Simulation summary

* mercury sulfide (100) (space group Pmmn, orthorhombic), film 8.4 angstroms in thickness: r2SCAN meta-GGA theoretical Eg 1.2 eV; vs observed: bulk HgS (P3221): band gap = 2.0 eV
* CV2 (space group Pbcn), (001) surface, 7.5 Å film: DFT (PBEsol) theoretical Eg 0.0 eV; vs observed: bulk VC0.5 (alloy, orthorhombic, Pbcn): band gap = 0 eV (a metal, no gap)
* Sr2PdAl (11-20) (space group R3m, rhombohedral), film 8.7 angstroms in thickness: DFT (PBEsol) theoretical Eg 0.0 eV
* InSb3S2Te4 (space group P1), sheet, 1 layer: r2SCAN+D3(BJ) theoretical Eg 0.7 eV
* CeNi2Ge2 (space group I4/mmm): PBEsol+SOC theoretical Eg 0.0 eV; vs observed: band gap = 0 eV (a metal, no gap)
* YTlGeBr6, slab cut parallel to the (11-20) plane, ca. 14 Å thick, in the ordered crystal's own setting, outermost Br sites occupied by Cl: HISS theoretical Eg 4.5 eV
* Mn2Fe3Al3 (space group Immm), (010) surface, 7.9 Å film: r2SCAN meta-GGA theoretical Eg 0.0 eV
* Ca2HfO4 (100) (space group Pbam, orthorhombic), film 14.2 angstroms in thickness: HSE06 hybrid DFT theoretical Eg 3.6 eV